{"compound": "spinel CdIn2O4", "space_group": "Fd-3m", "method": "PBE0", "theoretical Eg (direct) [eV]": 3.159}
{"compound": "rhombohedral NiCoSi₂As₂", "space_group": "R3m, rhombohedral", "method": "WC", "DOS near EF (about ±0.2 eV) [states/eV per atom]": 0.449}
{"compound": "Ruddlesden-Popper SnSr₂O₄", "space_group": "I4/mmm, tetragonal", "system": "(100) in-plane biaxial strain of +2.4%, no out-of-plane cell relaxation", "method": "GGA-PBE", "directional harmonic mean hole mass ⟨1/mh*⟩⁻¹ [m₀]": 1.453, "elastic strain energy [meV per atom]": 13.86, "half-trace of the in-plane stress tensor (compression negative) [GPa]": 5.554}
{"compound": "trigonal CeSrO₃", "space_group": "P3m1, trigonal", "method": "MACE-MPA-0 (machine-learned potential)", "stiffness matrix element C11 [GPa]": 144.6, "stiffness matrix element C12 [GPa]": 115.2, "stiffness matrix element C13 [GPa]": 62.58, "stiffness matrix element C33 [GPa]": 111.2, "stiffness matrix element C44 [GPa]": 52.15}
{"compound": "trigonal ordered WS₁.₅Te₀.₅", "space_group": "P3m1, trigonal", "method": "PBE+D3(BJ)", "crystallographic density Dx [g/cm3]": 8.684, "mean NN distance [Å]": 2.465, "lattice parameter along the a axis [Å]": 3.231, "unit-cell edge length c [Å]": 12.51, "average distance from the W site to its 6 nearest neighbors [Å]": 2.490}
{"compound": "Ga₂ZnSe₄", "system": "2D sheet", "method": "PBE+D3", "E_vac − E_VBM [eV]": 4.68}
{"compound": "NbTaS2Se2", "space_group": "P3m1", "system": "+3% biaxial strain in the (0001) plane", "method": "GGA-PBE", "DOS near EF (about ±0.2 eV) [states/eV per atom]": 0.863}
{"compound": "rhombohedral PdCo₃Si₄", "space_group": "R3, rhombohedral", "method": "PET-OMat-S (machine-learned potential)", "remark": "without LO-TO splitting", "top zone-centre optical mode [cm⁻¹]": 394}
{"compound": "hexagonal WSi₂", "space_group": "P6₂22, hexagonal", "method": "GGA-PBE", "Hill-averaged shear modulus GH [GPa]": 147.5, "Young's modulus (Voigt–Reuss–Hill average) [GPa]": 361.9, "stiffness matrix element C11 [GPa]": 423.4, "stiffness matrix element C12 [GPa]": 79.12, "stiffness matrix element C13 [GPa]": 143.1, "stiffness matrix element C33 [GPa]": 411.9, "observed": "WSi2 (I4/mmm): shear modulus = 204 GPa, Young's modulus = 468 GPa"}
{"compound": "orthorhombic BaF₂", "space_group": "Pnma, orthorhombic", "method": "r²SCAN", "static k value": 10.6, "observed": "BaF2 (cubic, Fm-3m): static permittivity = 7.33 (at 2 MHz)"}
{"compound": "quartz (SiO₂)", "space_group": "P3₂21, trigonal", "system": "+1% equibiaxial strain in (0001)", "method": "r²SCAN", "average volume per atom [Å³ per atom]": 12.9, "observed": "unstrained SiO2 (P3221): volume = 12.57 Å³/atom (diffraction)"}
{"compound": "Sb2Se3", "system": "sheet, -1% biaxial strain in its plane", "method": "GGA-PBE", "electron affinity χ [eV]": 4.38}